Simulation summary

HSE06+D3(BJ) predicts that an isolated sheet of PbBi2Se4 has a calculated smallest direct gap of 1.557 eV. PBE0@PBE predicts that Ba3ZrSn2O9 [P4/mmm] (+1.2% biaxial strain in the (001) plane) has a calculated smallest direct gap of 3.669 eV. DFT (PBE) predicts that rhombohedral ordered Ge1.5Si1.5N4 [R-3m] (+2.4% axial strain along [0001] at fixed cross-section) has a calculated smallest direct gap of 2.425 eV. r2SCAN meta-GGA predicts that orthorhombic ordered Sr0.75Ca0.25Se [Cmmm] (biaxial ε_∥ = -2.4%, (001) plane) has a calculated smallest direct gap of 2.460 eV. DFT (PBE) predicts that γ-aluminum hydride has a calculated smallest direct gap of 3.397 eV. In experiments on AlH3 (R-3c), the optical gap is 3.72 eV (powder, UV-vis diffuse reflectance absorption edge). HSE06 hybrid DFT gives Pb3STe2 [P-3m1] a calculated smallest direct gap of 1.148 eV. r2SCAN meta-GGA gives 2H-WTe2 [P63/mmc] a calculated smallest direct gap of 1.109 eV. PBE0+D3(BJ) gives Ta2O5 [Cmmm] (+2% uniaxial strain along [010]) a calculated smallest direct gap of 5.002 eV. When unstrained Ta2O5 (Amm2) is measured, the band gap is 4.0 eV (powder, diffuse reflectance). DFT (PBE) predicts that wurtzite ZnTe [P63mc] has a calculated smallest direct gap of 1.365 eV. In experiments on ZnTe (P63mc), the band gap is 2.3 eV (nanostructure, micro-photoluminescence of single nanowires at room temperature). PBE+D3 predicts that tetragonal MgPbZn2Te4 [P-4m2] (lattice parameters set to MgCdZn2Te4 values) has a calculated smallest direct gap of 1.643 eV. HSE06@PBE predicts that orthorhombic CdZnGeO4 [Imma] has a calculated smallest direct gap of 2.237 eV. PBE+D3(BJ) predicts that ScSb3SeTe5 [Pm] has a calculated smallest direct gap of 0.482 eV. DFT (PBEsol) gives LaLuNb2O8 [C2] a calculated smallest direct gap of 3.666 eV. HSE03 gives orthorhombic ordered Ba0.5Ca0.5HfO3 [Amm2] a calculated smallest direct gap of 5.386 eV. DFT (PBEsol) gives Hg6Se3TeS2 [P2] a calculated smallest direct gap of 0.389 eV. GW (G0W0 from PBE) predicts that cubic perovskite sodium tantalate has a calculated smallest direct gap of 4.394 eV. When NaTaO3 (orthorhombic perovskite, Pnma) is measured, the band gap is 4.0 eV. DFT (PBE) gives orthorhombic Pb2SbNbO6 [Amm2] (biaxial ε_∥ = +1%, (010) plane) a calculated smallest direct gap of 1.850 eV. DFT (PBEsol) predicts that rhombohedral ordered Mg0.5Zn0.5S [R-3m] has a calculated smallest direct gap of 1.439 eV. DFT-LDA predicts that GaAlAsSb [I212121] has a calculated smallest direct gap of 0.773 eV. GW (G0W0 from PBEsol) gives trigonal zirconium disulfide [P-3m1] (biaxial ε_∥ = -1%, (0001) plane) a calculated smallest direct gap of 2.261 eV. HSE06+D3(BJ) predicts that a sheet of SnGeBi4Se8 has a calculated smallest direct gap of 0.517 eV. HSE06 hybrid DFT predicts that hexagonal sodium antimonide [P6_3/mmc] (+1.5% biaxial strain in (0001), no Poisson relaxation) has a calculated smallest direct gap of 0.989 eV. Experiment gives unstrained Na3Sb (α, P63/mmc) a band gap of 1.1 eV. PBE0@PBE gives trigonal SnSSe [P-3m1] (-2.4% biaxial strain in (0001), no Poisson relaxation) a calculated smallest direct gap of 2.491 eV. r2SCANh gives trigonal In6SbAs5 [P3m1] (remark: doubtful: the run may have ended in a false, metastable or unconverged electronic or spin state) a calculated smallest direct gap of 0.287 eV. DFT (PBE) predicts that monoclinic Ga2AlP2Sb [Cm] has a calculated smallest direct gap of 0.833 eV. HSE06 hybrid DFT predicts that Ge11Si [P3m1] (remark: doubtful: the step to a band edge, which was taken from another method's bands, may not hold here) has a calculated smallest direct gap of 0.190 eV. PBE+D3(BJ) gives trigonal ZrSnS2Se2 [P-3m1] a calculated smallest direct gap of 0.812 eV. SCAN gives Cd3HgZn2Te6 [P3m1] (at 4.5 GPa) a calculated smallest direct gap of 0.634 eV. PBE+D3(BJ) gives orthorhombic GaAl2B3N6 [Amm2] (pressure: 1 GPa) a calculated smallest direct gap of 2.050 eV. B3LYP predicts that InS [P63/mmc] (on the lattice of InSe) has a calculated smallest direct gap of 1.478 eV. In experiments on unstrained InS (β, orthorhombic), the smallest direct gap is 2.58 eV. DFT (PBEsol) gives SbGaN2 [R3m] (remark: doubtful: the gap is so narrow that the bands may be crossed or inverted) a calculated smallest direct gap of 0.506 eV. DFT (PBE) gives Sc2GaAl3N6 [C2/m] (on the lattice of Sc2InAl3N6) a calculated smallest direct gap of 1.845 eV.